mBJ run on Si2GeO6 (C2) (remark: doubtful) finished: hole mass (harmonic mean over directions) = 4.275 m_e
WC run on Cu5FBr4 (I4/mmm), at 6 GPa finished: density of states within about 0.2 eV of the Fermi level = 0.046 states/eV per atom
GLLB-SC run on wurtzite AlN (P63mc), applied [0001]–[11-20] shear of +2.4% finished: hole mass (harmonic mean over directions) = 0.766 m_e
PBEsol run on yttrium scandium gallium nitride YSc2Ga2N5 (R-3m), same cell size and shape as YSc2In2N5 (remark: without LO-TO splitting) finished: highest zone-center phonon frequency = 559 cm-1
r2SCAN run on Rb2CoGe2O6 (C2221) finished: calculated gap between filled and empty bands at the mesh's k-points, which can be wider than the band gap (0 if under 0.1 eV) = 1.46 eV
PBE run on sodium lanthanum tin oxide NaLaSn2O6 (Fm-3m), under 7.5 GPa finished: calculated band gap = 2.32 eV
optB88-vdW run on tungsten molybdenum nitride WMo2N3 (P-3m1), +3% biaxial strain parallel to (0001) finished: density of states within about 0.4 eV of the Fermi level = 0.471 states/eV per atom
HSE06 run on ZrSiO4 (Cmmm), same cell size and shape as GeSiO4 finished: calculated band gap = 2.88 eV; vs expt.: unstrained ZrSiO4 (amorphous): band gap 6.0 eV
PET-OMat-S (machine-learned potential) run on Hg4Cr2As3I3 (Pm), +1.5% biaxial strain parallel to (100) finished: energy relative to the unstrained cell = 1.245 meV/atom, mean in-plane stress, positive in tension = 0.390 GPa
vdW-DF2 run on IrRhCo2 (R-3m), +1.5% shear strain between [0001] and [1-100] finished: density of states within about 0.2 eV of the Fermi level = 1.579 states/eV per atom, mean Fermi velocity = 3.104 10⁵ m/s, spin polarisation near the Fermi level = -32.78 %, largest spin moment on one atom = 1.878 μB, energy relative to the unstrained cell = 0.644 meV/atom, shear stress = 1.009 GPa
PBEsol run on rutile SnO2 (P42/mnm), +1.6% uniaxial strain along [001] finished: volume = 12.2 Å³/atom; vs expt.: unstrained SnO2 (P42/mnm): volume 11.92 Å³/atom (diffraction)
AM05+U run on nickel mercury fluoride NiHgF3 (Pm-3m) finished: net magnetic moment = 0.41 μB/atom